Relaxed structures from a DFT study of interstitial W in Sb2S3 (Pnma)

They can include metastable forms and reference structures, such as a clean host or a free molecule. Learned potentials proposed many of the starting structures, and made any amorphous part.

A periodic cell (S36Sb24W, charge +2), relaxed in DD-RSH-CAM with forces of up to 0.12 eV/Å left:
61
Lattice="0 0 -11.2231 0 -11.4668 0 -11.522 0 0" pbc="T T T"
Sb -5.868 -6.951 -10.762
Sb -1.87 -6.959 -10.764
Sb -9.622 -6.869 -10.547
S -1.696 -1.253 -10.213
S -9.614 -1.427 -10.053
S -5.992 -1.282 -10.134
W -3.841 -1.954 -9.752
S -5.813 -9.171 -9.715
S -1.932 -9.162 -9.704
S -9.62 -9.131 -9.606
S -3.893 -6.441 -9.022
Sb -7.719 -2.664 -8.999
Sb 0 -2.605 -8.972
S -7.677 -6.258 -8.889
S -0.035 -6.256 -8.89
Sb -3.799 -3.953 -8.09
S -3.791 -1.044 -7.517
Sb -7.673 -8.217 -7.324
Sb -0.002 -8.214 -7.322
S -11.465 -0.633 -7.282
S -7.72 -0.65 -7.312
Sb -3.84 -8.271 -7.148
S -5.91 -3.597 -6.379
S -9.573 -3.566 -6.311
S -1.71 -3.563 -6.283
S -9.599 -7.147 -6.065
S -1.929 -7.097 -6.053
S -5.747 -7.11 -6.042
Sb -5.789 -1.266 -5.711
Sb -9.576 -1.198 -5.613
Sb -1.825 -1.245 -5.595
S -7.712 -10.015 -4.714
S -3.88 -9.988 -4.745
S -0.054 -9.998 -4.721
Sb -11.397 -4.606 -4.638
Sb -7.696 -4.636 -4.614
Sb -3.777 -4.63 -4.474
S -7.598 -2.328 -3.713
S -3.809 -2.312 -3.698
S -0.004 -2.31 -3.663
Sb -9.636 -8.971 -3.45
Sb -5.815 -8.964 -3.431
Sb -1.946 -8.949 -3.428
S -5.684 -5.157 -2.791
S -1.921 -5.198 -2.801
S -9.546 -5.127 -2.839
S -9.635 -10.934 -1.927
S -5.779 -10.943 -1.887
S -1.948 -10.931 -1.893
Sb -1.745 -3.005 -1.652
Sb -5.845 -2.919 -1.725
Sb -9.557 -3.032 -1.43
S -7.73 -8.027 -1.187
S -3.86 -8.034 -1.192
S -0.007 -8.002 -1.187
Sb -3.871 -10.261 -0.156
Sb -0.018 -10.24 -0.177
S -11.469 -4.147 -0.229
S -7.622 -4.102 -0.226
Sb -7.719 -10.248 -0.148
S -3.815 -3.707 -0.007

A periodic cell (S36Sb24W, charge +1, net moment 1 μB), relaxed in DD-RSH-CAM:
61
Lattice="0 0 -11.2231 0 -11.4668 0 -11.522 0 0" pbc="T T T"
Sb -3.869 -10.442 -10.981
Sb -9.616 -6.965 -10.476
Sb -5.833 -6.95 -10.466
Sb -1.852 -6.935 -10.461
S -9.634 -1.483 -10.194
S -5.788 -1.544 -10.15
S -1.954 -1.552 -10.145
S -9.599 -9.256 -9.53
S -5.818 -9.183 -9.418
S -1.877 -9.149 -9.379
Sb -3.869 -2.666 -8.893
Sb -7.734 -2.579 -8.913
Sb -0.001 -2.58 -8.897
S -11.478 -6.335 -8.701
S -7.708 -6.336 -8.705
S -3.869 -6.286 -8.717
Sb -3.842 -8.359 -7.438
S -11.511 -0.587 -7.397
S -7.724 -0.592 -7.399
S -3.859 -0.649 -7.432
Sb -11.471 -8.374 -7.242
Sb -7.726 -8.36 -7.23
S -9.607 -3.479 -6.58
S -5.793 -3.487 -6.627
S -1.905 -3.487 -6.637
S -5.764 -7.251 -5.991
S -1.912 -7.228 -6.041
S -9.589 -7.248 -5.93
Sb -5.787 -1.237 -5.676
Sb -1.912 -1.244 -5.671
Sb -9.609 -1.224 -5.638
S -3.854 -10.253 -4.95
Sb -3.849 -4.516 -4.864
Sb -11.514 -4.577 -4.827
Sb -7.692 -4.576 -4.83
S -0.066 -10.062 -4.558
S -7.686 -10.038 -4.493
S -7.693 -2.316 -3.887
S -3.853 -2.265 -3.93
S -0.015 -2.316 -3.894
Sb -1.47 -8.149 -3.677
Sb -6.236 -8.138 -3.639
Sb -9.659 -8.918 -3.495
S -9.608 -5.214 -3.102
S -5.721 -5.113 -3.111
S -1.968 -5.119 -3.116
W -3.841 -9.655 -2.909
S -9.669 -10.9 -1.777
S -5.476 -10.952 -1.687
S -2.173 -10.924 -1.695
Sb -9.592 -3.227 -1.582
Sb -1.918 -3.154 -1.516
Sb -5.742 -3.134 -1.523
S -7.673 -8.051 -0.971
S -3.835 -8.162 -0.863
S -0.038 -8.02 -0.902
S -7.654 -4.305 -0.34
S -3.833 -4.29 -0.331
S -0.002 -4.319 -0.334
Sb -7.748 -10.317 -0.095
Sb -0.034 -10.322 -0.087

A periodic cell (S36Sb24W), relaxed in DD-RSH-CAM with forces of up to 0.12 eV/Å left:
61
Lattice="0 0 -11.2231 0 -11.4668 0 -11.522 0 0" pbc="T T T"
Sb -0.002 -10.107 -11.067
Sb -2.042 -6.894 -10.412
Sb -9.563 -6.834 -10.382
Sb -5.804 -6.53 -10.291
S -5.804 -1.53 -10.252
S -9.641 -1.414 -10.228
S -1.985 -1.427 -10.22
S -9.654 -9.133 -9.571
S -1.878 -9.132 -9.484
S -5.803 -9.841 -8.957
Sb -7.751 -2.594 -9.046
Sb -3.864 -2.619 -9.031
Sb -0.047 -2.509 -8.965
S -11.495 -6.214 -8.689
S -7.572 -6.273 -8.54
S -4.081 -6.231 -8.526
W -5.791 -7.976 -7.921
S -0.029 -0.497 -7.463
S -3.896 -0.656 -7.438
S -7.686 -0.648 -7.429
Sb -11.503 -8.162 -7.116
Sb -3.353 -9.09 -6.856
Sb -8.203 -9.065 -6.798
S -9.643 -3.414 -6.684
S -1.923 -3.41 -6.697
S -5.777 -3.479 -6.617
S -1.965 -7.173 -5.973
S -9.556 -7.141 -5.908
S -5.772 -6.964 -5.675
Sb -9.632 -1.167 -5.741
Sb -1.951 -1.159 -5.75
Sb -5.787 -1.244 -5.618
Sb -7.685 -4.553 -4.934
Sb -3.891 -4.548 -4.934
Sb -0.024 -4.52 -4.915
S -3.956 -9.856 -4.54
S -7.643 -9.829 -4.469
S -0.041 -9.909 -4.385
S -3.848 -2.259 -3.952
S -0.025 -2.267 -3.976
S -7.72 -2.263 -3.948
Sb -5.784 -8.306 -3.57
Sb -1.946 -8.77 -3.219
Sb -9.69 -8.712 -3.177
S -9.642 -5.145 -3.16
S -5.782 -5.078 -3.168
S -1.904 -5.147 -3.16
S -5.768 -10.731 -1.906
S -9.564 -10.809 -1.797
S -2.045 -10.833 -1.808
Sb -1.89 -3.162 -1.66
Sb -9.64 -3.15 -1.672
Sb -5.758 -3.07 -1.633
S -7.716 -7.877 -0.969
S -0.051 -7.897 -0.974
S -3.858 -7.89 -0.869
S -11.518 -4.239 -0.363
S -7.699 -4.194 -0.424
S -3.822 -4.221 -0.431
Sb -7.664 -10.202 -0.272
Sb -3.911 -10.252 -0.249

A periodic cell (S36Sb24W, charge -1, net moment 1 μB), relaxed in DD-RSH-CAM:
61
Lattice="0 0 -11.2231 0 -11.4668 0 -11.522 0 0" pbc="T T T"
Sb -0.025 -10.125 -11.141
Sb -2.145 -6.851 -10.282
Sb -9.506 -6.81 -10.257
Sb -5.81 -6.553 -10.345
S -5.796 -1.564 -10.265
S -9.636 -1.437 -10.233
S -1.977 -1.447 -10.232
S -9.707 -9.122 -9.538
S -1.841 -9.112 -9.468
S -5.806 -9.789 -9.171
Sb -7.749 -2.622 -9.044
Sb -3.857 -2.643 -9.034
Sb -0.042 -2.538 -8.988
S -11.499 -6.187 -8.613
S -7.587 -6.239 -8.543
S -4.038 -6.22 -8.546
W -5.796 -7.942 -7.953
S -7.676 -0.654 -7.466
S -3.892 -0.663 -7.475
S -0.029 -0.507 -7.499
Sb -11.504 -8.162 -7.08
Sb -8.151 -9.09 -6.79
Sb -3.396 -9.109 -6.843
S -9.635 -3.401 -6.713
S -1.926 -3.403 -6.717
S -5.772 -3.48 -6.637
S -2.001 -7.182 -5.981
S -9.518 -7.162 -5.922
Sb -9.619 -1.147 -5.775
Sb -1.951 -1.138 -5.789
S -5.774 -6.941 -5.704
Sb -5.781 -1.234 -5.641
Sb -3.887 -4.541 -4.95
Sb -7.687 -4.549 -4.947
Sb -0.023 -4.52 -4.934
S -7.593 -9.855 -4.472
S -3.99 -9.88 -4.542
S -0.06 -9.833 -4.38
S -0.019 -2.259 -4.019
S -7.715 -2.249 -3.973
S -3.849 -2.248 -3.973
Sb -5.777 -8.323 -3.635
S -9.646 -5.123 -3.177
S -5.783 -5.067 -3.185
S -1.889 -5.128 -3.181
Sb -1.931 -8.771 -3.106
Sb -9.726 -8.724 -3.081
S -9.563 -10.821 -1.789
S -5.767 -10.753 -1.78
S -2.053 -10.842 -1.77
Sb -9.645 -3.123 -1.684
Sb -1.876 -3.137 -1.675
Sb -5.756 -3.059 -1.642
S -0.055 -7.971 -1.127
S -7.675 -7.901 -0.849
S -3.904 -7.911 -0.757
S -7.708 -4.193 -0.463
S -3.805 -4.22 -0.473
S -11.514 -4.232 -0.391
Sb -3.964 -10.281 -0.103
Sb -7.636 -10.231 -0.142

A periodic cell (S36Sb24W, charge -2), relaxed in DD-RSH-CAM:
61
Lattice="0 0 -11.2231 0 -11.4668 0 -11.522 0 0" pbc="T T T"
Sb -5.654 -6.957 -10.469
Sb -9.619 -6.94 -10.378
Sb -1.858 -6.836 -10.35
S -5.896 -1.513 -10.236
S -9.557 -1.485 -10.149
S -1.772 -9.366 -9.88
S -2.029 -1.113 -9.791
S -5.793 -9.274 -9.675
S -9.608 -9.279 -9.638
Sb -7.738 -2.541 -8.852
Sb -4.013 -2.499 -8.903
S -3.751 -6.53 -8.775
S -7.654 -6.324 -8.791
Sb -11.486 -2.505 -8.8
S -0.007 -6.404 -8.744
W -2.149 -10.777 -8.021
S -4.225 -0.257 -7.718
S -11.42 -0.266 -7.579
S -7.683 -0.564 -7.276
Sb -7.668 -8.196 -6.97
Sb -3.683 -8.803 -6.823
Sb -0.402 -8.849 -6.829
S -9.758 -3.256 -6.694
S -5.665 -3.284 -6.627
S -1.819 -3.219 -6.62
S -1.987 -7.223 -5.867
S -9.438 -6.955 -5.844
Sb -1.604 -0.788 -5.782
S -6.057 -6.904 -5.659
Sb -9.389 -1.176 -5.388
Sb -5.837 -1.152 -5.418
Sb -0.129 -4.427 -5.025
Sb -7.806 -5.144 -4.949
Sb -3.96 -4.41 -4.883
S -7.646 -9.938 -4.635
S -3.844 -10.021 -4.51
S -0.029 -9.94 -4.514
S -3.836 -2.214 -3.851
S -7.644 -2.128 -3.907
S -11.293 -2.439 -3.667
Sb -5.798 -8.902 -3.242
Sb -9.533 -8.835 -3.167
Sb -1.934 -8.849 -3.178
S -1.932 -5.126 -3.176
S -9.507 -5.423 -3.052
S -5.714 -5.145 -3.139
S -9.554 -10.996 -1.976
S -5.779 -11.009 -1.904
S -1.938 -11.01 -1.937
Sb -1.833 -3.152 -1.75
Sb -9.503 -3.367 -1.667
Sb -5.741 -3.199 -1.528
S -11.468 -8.168 -1.219
S -7.694 -8.116 -1.14
S -3.844 -8.13 -1.122
Sb -11.505 -10.433 -0.27
S -7.532 -4.403 -0.277
S -11.493 -4.188 -0.349
S -3.749 -4.125 -0.312
Sb -3.957 -10.405 -0.22
Sb -7.742 -10.287 -0.004

A periodic cell (S36Sb24W, charge -3, net moment 1 μB), relaxed in DD-RSH-CAM with forces of up to 0.11 eV/Å left:
61
Lattice="0 0 -11.2231 0 -11.4668 0 -11.522 0 0" pbc="T T T"
Sb -9.56 -6.874 -10.394
Sb -5.602 -6.876 -10.381
S -9.448 -1.383 -10.387
S -5.906 -1.444 -10.323
Sb -1.912 -5.898 -10.141
S -2.078 -1.282 -9.854
S -1.81 -9.263 -9.691
S -9.647 -9.204 -9.662
S -5.783 -9.178 -9.632
Sb -0.542 -3.499 -9.087
Sb -7.813 -2.55 -9.146
Sb -4.058 -2.583 -9.096
S -7.662 -6.278 -8.787
S -11.394 -6.193 -8.658
S -3.863 -6.249 -8.645
W -2.143 -10.973 -8.061
S -4.239 -0.404 -7.715
S -11.375 -0.35 -7.659
S -7.691 -0.635 -7.275
Sb -7.673 -8.187 -6.885
Sb -0.355 -9.106 -6.837
Sb -3.633 -8.895 -6.791
S -1.794 -3.382 -6.616
S -9.681 -3.46 -6.513
S -5.667 -3.426 -6.542
S -1.922 -7.315 -5.934
S -9.43 -6.933 -5.8
Sb -1.411 -0.965 -5.844
S -5.981 -6.907 -5.716
Sb -9.387 -1.284 -5.45
Sb -5.848 -1.21 -5.547
Sb -7.75 -5.008 -4.953
Sb -11.447 -4.561 -4.851
Sb -3.897 -4.498 -4.889
S -7.647 -9.91 -4.617
S -3.858 -10.085 -4.545
S -0.065 -10.053 -4.492
S -7.63 -2.164 -3.9
S -3.749 -2.306 -3.812
S -11.345 -2.458 -3.594
Sb -5.781 -8.866 -3.245
Sb -1.924 -8.861 -3.146
Sb -9.527 -8.781 -3.108
S -5.714 -5.168 -3.12
S -1.923 -5.176 -3.056
S -9.485 -5.27 -3.031
S -9.555 -10.952 -1.927
S -1.977 -10.971 -1.856
S -5.769 -10.943 -1.882
Sb -1.868 -3.053 -1.91
Sb -5.769 -3.153 -1.643
Sb -9.428 -3.138 -1.583
S -7.728 -8.064 -1.203
S -0.008 -8.118 -1.239
S -3.827 -8.046 -1.105
S -11.405 -4.15 -0.41
S -7.558 -4.352 -0.295
S -3.823 -4.02 -0.334
Sb -7.818 -10.316 -0.109
Sb -3.966 -10.251 -0.091
Sb -0.084 -10.284 -0.104

A periodic cell (S36Sb24W, charge -4), relaxed in DD-RSH-CAM:
61
Lattice="0 0 -11.2231 0 -11.4668 0 -11.522 0 0" pbc="T T T"
Sb -9.551 -6.895 -10.359
Sb -5.563 -6.876 -10.401
S -9.435 -1.401 -10.402
S -5.906 -1.432 -10.314
Sb -1.88 -5.884 -10.138
S -1.788 -9.268 -9.76
S -2.069 -1.26 -9.79
S -9.651 -9.218 -9.629
S -5.756 -9.175 -9.632
Sb -7.809 -2.563 -9.157
Sb -0.564 -3.466 -9.069
Sb -4.072 -2.528 -9.037
S -7.631 -6.295 -8.793
S -3.824 -6.289 -8.649
S -11.397 -6.219 -8.634
W -2.162 -10.89 -8.015
S -4.259 -0.331 -7.715
S -11.33 -0.191 -7.71
S -7.712 -0.642 -7.28
Sb -7.629 -8.234 -6.882
Sb -0.402 -9.064 -6.821
Sb -3.64 -8.91 -6.774
S -1.764 -3.429 -6.675
S -9.715 -3.429 -6.546
S -5.662 -3.388 -6.541
Sb -1.385 -0.913 -5.95
S -1.98 -7.306 -5.842
S -9.404 -6.934 -5.845
S -6.002 -6.881 -5.693
Sb -9.425 -1.261 -5.45
Sb -5.896 -1.178 -5.525
Sb -7.79 -5.08 -4.984
Sb -11.495 -4.552 -4.942
Sb -3.943 -4.496 -4.871
S -7.59 -9.9 -4.661
S -3.863 -10.097 -4.487
S -0.062 -10.039 -4.479
S -7.651 -2.105 -3.899
S -3.731 -2.298 -3.813
S -11.347 -2.488 -3.622
Sb -5.772 -8.886 -3.229
Sb -1.935 -8.892 -3.169
S -5.713 -5.156 -3.109
S -1.929 -5.18 -3.087
Sb -9.553 -8.794 -3.048
S -9.474 -5.325 -3.039
S -9.505 -10.985 -1.957
S -1.981 -11.004 -1.854
Sb -1.861 -3.059 -1.937
S -5.781 -10.944 -1.846
Sb -9.427 -3.207 -1.607
Sb -5.751 -3.148 -1.624
S -11.485 -8.17 -1.255
S -7.737 -8.084 -1.178
S -3.813 -8.056 -1.093
S -11.392 -4.174 -0.433
S -7.534 -4.362 -0.29
S -3.814 -4.006 -0.328
Sb -7.845 -10.341 -0.105
Sb -3.961 -10.254 -0.06
Sb -0.157 -10.331 -0.085

A periodic cell (S36Sb24W, charge +4), relaxed in DD-RSH-CAM:
61
Lattice="0 0 -11.2231 0 -11.4668 0 -11.522 0 0" pbc="T T T"
Sb -9.633 -7.086 -10.589
Sb -5.741 -7.099 -10.387
Sb -2.001 -7.094 -10.365
S -9.614 -1.518 -10.061
S -5.468 -1.274 -10.061
S -2.213 -1.262 -10.049
S -9.624 -9.365 -9.596
S -5.696 -9.488 -9.504
S -2.033 -9.49 -9.496
Sb -3.835 -2.987 -9.411
W -3.859 -11.039 -9.222
S -0.076 -6.452 -8.816
S -7.655 -6.44 -8.823
S -3.864 -6.338 -8.671
Sb -11.505 -2.47 -8.708
Sb -7.718 -2.478 -8.69
S -7.637 -0.44 -7.305
S -0.028 -0.445 -7.294
S -3.845 -0.287 -7.172
Sb -11.507 -8.34 -7.126
Sb -7.684 -8.325 -7.137
Sb -3.827 -8.244 -6.988
S -9.588 -3.295 -6.815
S -5.729 -3.343 -6.549
S -1.911 -3.341 -6.538
S -9.6 -7.163 -6.012
S -5.824 -7.135 -5.885
S -1.823 -7.134 -5.876
Sb -9.579 -1.046 -5.717
Sb -5.879 -1.203 -5.36
Sb -1.746 -1.197 -5.35
Sb -3.815 -4.465 -4.995
Sb -7.623 -4.566 -4.801
Sb -0.004 -4.567 -4.813
S -11.503 -10.007 -4.608
S -7.767 -10.012 -4.615
S -3.877 -9.868 -4.618
S -11.46 -2.271 -3.856
S -7.696 -2.278 -3.846
S -3.83 -2.303 -3.825
Sb -5.841 -8.838 -3.397
Sb -1.912 -8.834 -3.391
Sb -9.632 -8.969 -3.277
S -5.756 -5.196 -3.154
S -1.875 -5.185 -3.156
S -9.586 -5.11 -3.11
S -5.842 -11.053 -2.067
S -1.891 -11.047 -2.074
S -9.631 -11.021 -1.832
Sb -5.825 -3.214 -1.674
Sb -1.796 -3.217 -1.662
Sb -9.566 -3.213 -1.403
S -3.87 -8.093 -1.286
S -7.652 -8.176 -0.962
S -0.071 -8.179 -0.977
Sb -3.87 -10.423 -0.782
S -3.8 -4.328 -0.395
S -11.516 -4.293 -0.263
S -7.617 -4.296 -0.267
Sb -11.484 -10.433 -0.064
Sb -7.774 -10.431 -0.036

A periodic cell (S36Sb24W, charge +4, net moment 2 μB), relaxed in DD-RSH-CAM with forces of up to 0.19 eV/Å left:
61
Lattice="0 0 -11.2231 0 -11.4668 0 -11.522 0 0" pbc="T T T"
Sb -9.624 -7.057 -10.609
Sb -5.736 -7.099 -10.388
Sb -1.987 -7.089 -10.362
S -9.613 -1.514 -10.062
S -5.51 -1.294 -10.079
S -2.202 -1.277 -10.088
S -9.623 -9.35 -9.616
S -5.7 -9.439 -9.399
S -2.007 -9.428 -9.38
Sb -3.843 -2.984 -9.395
W -3.862 -11.059 -9.305
S -7.659 -6.445 -8.825
S -0.049 -6.442 -8.816
S -3.855 -6.32 -8.683
Sb -11.475 -2.493 -8.683
Sb -7.743 -2.501 -8.687
S -7.647 -0.454 -7.307
S -0.027 -0.445 -7.298
S -3.833 -0.41 -7.216
Sb -11.495 -8.33 -7.122
Sb -7.694 -8.319 -7.119
Sb -3.829 -8.247 -6.999
S -9.605 -3.304 -6.831
S -5.75 -3.373 -6.538
S -1.902 -3.353 -6.534
S -9.594 -7.146 -5.99
S -5.825 -7.142 -5.889
S -1.826 -7.148 -5.886
Sb -9.587 -1.071 -5.693
Sb -5.825 -1.174 -5.445
Sb -1.809 -1.158 -5.426
Sb -3.821 -4.455 -5.015
Sb -7.625 -4.584 -4.752
Sb -0.007 -4.581 -4.75
S -11.492 -10.01 -4.591
S -7.77 -10.016 -4.597
S -3.878 -9.867 -4.646
S -11.479 -2.286 -3.845
S -7.691 -2.292 -3.839
S -3.833 -2.3 -3.848
Sb -5.833 -8.84 -3.405
Sb -1.913 -8.839 -3.403
Sb -9.627 -8.942 -3.287
S -9.587 -5.175 -3.061
S -5.752 -5.204 -3.142
S -1.887 -5.199 -3.138
S -5.819 -11.053 -2.072
S -1.902 -11.05 -2.076
S -9.626 -11.005 -1.798
Sb -5.838 -3.196 -1.696
Sb -1.789 -3.208 -1.677
Sb -9.573 -3.232 -1.436
S -3.863 -8.079 -1.275
S -7.645 -8.165 -0.978
S -0.066 -8.165 -0.99
Sb -3.863 -10.406 -0.789
S -3.811 -4.306 -0.381
S -7.608 -4.281 -0.272
S -0.006 -4.287 -0.258
Sb -11.479 -10.4 -0.046
Sb -7.787 -10.412 -0.048

A periodic cell (S36Sb24W, charge +2, net moment 2 μB), relaxed in DD-RSH-CAM with forces of up to 0.10 eV/Å left:
61
Lattice="0 0 -11.2231 0 -11.4668 0 -11.522 0 0" pbc="T T T"
Sb -5.917 -6.952 -10.804
Sb -1.896 -6.951 -10.784
Sb -9.657 -6.867 -10.548
S -6.023 -1.311 -10.233
S -9.637 -1.394 -10.114
S -1.713 -1.322 -10.146
S -5.862 -9.179 -9.757
S -1.985 -9.14 -9.697
S -9.656 -9.128 -9.616
W -3.954 -2.017 -9.639
S -4.026 -6.448 -9.028
Sb -7.76 -2.61 -8.991
S -7.702 -6.25 -8.916
S -0.073 -6.244 -8.904
Sb -11.485 -2.561 -8.898
Sb -3.856 -4.111 -7.913
S -3.722 -0.837 -7.551
S -7.638 -0.6 -7.407
Sb -7.703 -8.199 -7.327
Sb -0.036 -8.208 -7.348
S -11.353 -0.588 -7.264
Sb -3.881 -8.293 -7.155
S -5.924 -3.55 -6.545
S -9.48 -3.548 -6.365
S -1.644 -3.423 -6.373
S -9.629 -7.129 -6.086
S -1.969 -7.091 -6.084
S -5.773 -7.102 -6.049
Sb -5.611 -1.2 -5.873
Sb -9.472 -1.19 -5.616
Sb -1.669 -1.173 -5.474
S -7.75 -9.994 -4.718
S -3.917 -9.972 -4.745
S -0.085 -9.981 -4.735
Sb -11.421 -4.526 -4.713
Sb -7.735 -4.652 -4.604
Sb -3.714 -4.598 -4.445
S -3.788 -2.264 -3.769
S -11.429 -2.215 -3.792
S -7.523 -2.378 -3.708
Sb -9.666 -8.956 -3.458
Sb -5.848 -8.942 -3.432
Sb -1.978 -8.932 -3.427
S -9.574 -5.134 -2.901
S -5.606 -5.194 -2.823
S -1.866 -5.092 -2.825
S -9.703 -10.923 -1.936
S -5.82 -10.932 -1.901
S -1.975 -10.921 -1.903
Sb -5.806 -2.966 -1.768
Sb -9.548 -3.046 -1.442
Sb -1.76 -2.937 -1.448
S -7.787 -8.031 -1.21
S -3.891 -8.046 -1.201
S -0.066 -7.991 -1.166
S -7.621 -4.12 -0.292
Sb -7.771 -10.251 -0.169
Sb -3.918 -10.267 -0.156
Sb -0.067 -10.249 -0.169
S -11.445 -4.183 -0.231
S -3.696 -3.767 -0.02

A periodic cell (S36Sb24W, net moment 2 μB), relaxed in DD-RSH-CAM:
61
Lattice="0 0 -11.2231 0 -11.4668 0 -11.522 0 0" pbc="T T T"
Sb -3.727 -10.335 -11.065
Sb -1.655 -6.631 -10.673
Sb -5.455 -6.948 -10.397
Sb -9.464 -6.773 -10.303
S -2.007 -1.567 -10.272
S -9.687 -1.422 -10.223
S -5.833 -1.444 -10.194
S -5.736 -9.242 -9.55
S -9.527 -9.062 -9.481
S -1.944 -9.817 -9.21
Sb -3.926 -2.579 -8.954
Sb -0.058 -2.616 -9.038
Sb -7.76 -2.517 -8.958
S -11.506 -6.056 -8.759
S -7.567 -6.219 -8.678
S -3.704 -6.463 -8.577
W -1.558 -7.822 -8.232
S -0.099 -0.633 -7.458
S -3.894 -0.578 -7.445
S -7.76 -0.514 -7.445
Sb -7.665 -8.172 -7.083
Sb -10.885 -9.15 -7.002
Sb -4.085 -8.398 -6.658
S -1.984 -3.456 -6.653
S -9.671 -3.41 -6.672
S -5.818 -3.407 -6.678
S -9.628 -7.181 -6.022
S -2.109 -7.168 -5.935
Sb -9.682 -1.138 -5.75
S -5.911 -7.018 -5.718
Sb -5.848 -1.179 -5.694
Sb -2.02 -1.201 -5.699
Sb -7.709 -4.501 -4.89
Sb -3.864 -4.519 -4.915
Sb -0.003 -4.513 -4.912
S -0.074 -9.919 -4.573
S -7.722 -9.926 -4.489
S -3.873 -9.962 -4.449
S -7.715 -2.221 -3.995
S -3.906 -2.251 -3.95
S -0.062 -2.275 -3.948
Sb -9.6 -8.837 -3.278
Sb -1.969 -8.845 -3.213
S -1.961 -5.156 -3.182
S -9.611 -5.088 -3.167
Sb -5.891 -8.859 -3.072
S -5.834 -5.114 -3.149
S -9.673 -10.854 -1.813
S -5.792 -10.93 -1.767
S -1.861 -10.87 -1.75
Sb -1.959 -3.155 -1.666
Sb -9.566 -3.061 -1.66
Sb -5.801 -3.143 -1.615
S -7.657 -8.023 -1.062
S -11.52 -7.937 -0.926
S -3.716 -8.082 -0.847
S -11.467 -4.166 -0.475
S -3.901 -4.269 -0.409
S -7.717 -4.225 -0.371
Sb -11.433 -10.251 -0.071
Sb -7.545 -10.248 -0.024

A periodic cell (S36Sb24W, charge -2, net moment 2 μB), relaxed in DD-RSH-CAM:
61
Lattice="0 0 -11.2231 0 -11.4668 0 -11.522 0 0" pbc="T T T"
Sb -0.262 -10.162 -10.906
Sb -5.966 -6.564 -10.849
Sb -2.035 -6.372 -10.46
W -3.948 -8.37 -10.389
Sb -9.841 -6.923 -10.44
S -9.615 -1.42 -10.18
S -5.846 -1.573 -10.128
S -1.88 -1.602 -10.126
S -9.606 -9.169 -9.479
S -2.055 -9.519 -9.29
S -5.588 -9.464 -8.929
S -7.492 -6.327 -8.86
Sb -11.478 -2.634 -8.922
Sb -7.765 -2.627 -8.947
Sb -3.861 -2.655 -8.847
S -3.792 -6.385 -8.673
S -0.109 -6.358 -8.717
Sb -7.268 -8.349 -7.45
S -11.492 -0.611 -7.416
S -7.721 -0.62 -7.423
S -3.851 -0.615 -7.429
Sb -11.47 -8.298 -6.892
Sb -3.633 -8.321 -6.935
S -1.918 -3.432 -6.661
S -5.758 -3.445 -6.635
S -9.584 -3.469 -6.542
S -5.59 -7.179 -5.932
S -9.674 -7.079 -5.865
S -1.813 -7.071 -5.737
Sb -5.811 -1.179 -5.719
Sb -1.916 -1.198 -5.68
Sb -9.64 -1.148 -5.632
Sb -11.416 -4.551 -4.869
Sb -7.676 -4.526 -4.866
Sb -3.786 -4.522 -4.759
S -7.66 -10.103 -4.651
S -11.372 -10.09 -4.613
S -3.813 -9.919 -4.484
S -0.043 -2.237 -3.959
S -7.638 -2.265 -3.932
S -3.815 -2.24 -3.893
Sb -9.525 -8.973 -3.5
Sb -5.772 -8.893 -3.263
S -5.748 -5.093 -3.094
S -1.884 -5.098 -3.061
S -9.581 -5.04 -3.11
Sb -2.029 -8.819 -3.03
S -5.82 -10.987 -1.883
S -1.96 -10.92 -1.699
S -9.546 -10.849 -1.726
Sb -5.773 -3.073 -1.574
Sb -9.622 -2.952 -1.63
S -3.858 -7.852 -1.507
Sb -1.885 -3.098 -1.547
S -7.663 -7.94 -0.971
S -0.12 -7.976 -0.821
S -11.419 -4.183 -0.38
S -3.835 -4.198 -0.358
S -7.772 -4.138 -0.442
Sb -3.978 -10.965 -0.169
Sb -7.826 -10.25 -0.074

A periodic cell (S36Sb24W, charge -4, net moment 2 μB), relaxed in DD-RSH-CAM with forces of up to 0.12 eV/Å left:
61
Lattice="0 0 -11.2231 0 -11.4668 0 -11.522 0 0" pbc="T T T"
Sb -9.6 -6.869 -10.389
Sb -5.639 -6.845 -10.357
S -9.466 -1.353 -10.381
S -5.932 -1.43 -10.366
Sb -1.934 -5.863 -10.133
S -2.058 -1.295 -9.827
S -9.666 -9.194 -9.665
S -1.943 -9.247 -9.743
S -5.763 -9.153 -9.629
Sb -7.831 -2.546 -9.184
Sb -0.572 -3.463 -9.076
Sb -4.093 -2.53 -9.097
S -7.682 -6.27 -8.797
S -11.411 -6.239 -8.658
S -3.889 -6.203 -8.632
W -2.061 -10.984 -8.015
S -4.295 -0.34 -7.754
S -11.345 -0.432 -7.583
S -7.662 -0.656 -7.28
Sb -0.276 -9.124 -6.837
Sb -3.6 -8.938 -6.803
Sb -7.682 -8.205 -6.843
S -1.801 -3.4 -6.596
S -9.658 -3.472 -6.494
S -5.663 -3.457 -6.538
S -1.876 -7.351 -5.954
S -9.427 -6.912 -5.786
Sb -1.444 -0.981 -5.793
S -5.977 -6.905 -5.732
Sb -5.71 -1.186 -5.646
Sb -9.324 -1.287 -5.437
Sb -7.721 -4.976 -4.944
Sb -3.883 -4.525 -4.893
Sb -11.431 -4.571 -4.85
S -7.705 -9.908 -4.644
S -3.867 -10.098 -4.535
S -0.059 -10.082 -4.485
S -7.608 -2.218 -3.869
S -3.752 -2.329 -3.831
S -11.326 -2.47 -3.581
Sb -5.787 -8.873 -3.207
Sb -1.93 -8.881 -3.145
Sb -9.545 -8.797 -3.142
S -5.693 -5.189 -3.105
S -9.477 -5.273 -3.022
S -1.913 -5.183 -3.047
S -5.819 -10.954 -1.896
S -9.576 -10.949 -1.921
Sb -1.838 -3.068 -1.885
S -1.976 -10.976 -1.843
Sb -9.417 -3.122 -1.658
Sb -5.749 -3.145 -1.672
S -7.735 -8.06 -1.217
S -3.882 -8.056 -1.186
S -0.037 -8.101 -1.24
S -11.419 -4.118 -0.395
S -7.543 -4.332 -0.322
S -3.812 -4.005 -0.315
Sb -7.809 -10.324 -0.158
Sb -0.12 -10.24 -0.056
Sb -3.927 -10.207 -0.027
